* tetragonal Ni1 Ru1 (P4/mmm, tetragonal): DFT-PBEsol cell volume per atom 11.9 Å³/atom
* trigonal Ba2 Hf1 Te6 Zr1 (P-3m1, trigonal), at 3 GPa: DFT-PBE cell volume per atom 32.4 Å³/atom
* monoclinic S1 Se1 Zn2 (Cm, monoclinic): DFT (LDA) cell volume per atom 20.2 Å³/atom
* epsilon-Cu3Sn (Pmmn, orthorhombic), uniaxial strain ε = -3% along [001]: BLYP cell volume per atom 15.6 Å³/atom; vs measured: unstrained Cu3Sn (Pmmn): volume 14.05 Å³/atom (diffraction)
* cubic Co7 Ge6 Ti4 (Im-3m, cubic), at 6 GPa: DFT-PBEsol cell volume per atom 12.4 Å³/atom
* TiTaNb2Co4 (Amm2), +0.8% uniaxial strain along [001]: PET-MAD-S 1.6 (machine-learned potential) cell volume per atom 13.7 Å³/atom
* NbRu3O8 (Cmmm), -1% biaxial strain in the (100) plane: DFT-PBE cell volume per atom 10.8 Å³/atom
* rhombohedral Mg1 O2 Zn1 (R3m, rhombohedral), ε_biax = -0.8% in the (0001) plane: rigid-ion Morse (force field) cell volume per atom 11.8 Å³/atom
* tetragonal Ca1 Cl1 P1 Sr1 (P4/mmm, tetragonal): DFT-PBEsol cell volume per atom 26.2 Å³/atom
* orthorhombic Ge2 Si1 (Imm2, orthorhombic), at 4 GPa: SevenNet-0 (machine-learned potential) cell volume per atom 21.2 Å³/atom
* rhombohedral Al1 Li2 Sb1 Zn2 (R3m, rhombohedral): DFT (LDA) cell volume per atom 17.5 Å³/atom
* RbH (P63/mmc): DFT (LDA) cell volume per atom 29.5 Å³/atom; vs measured: RbH (Fm-3m): volume 27.50 Å³/atom (diffraction)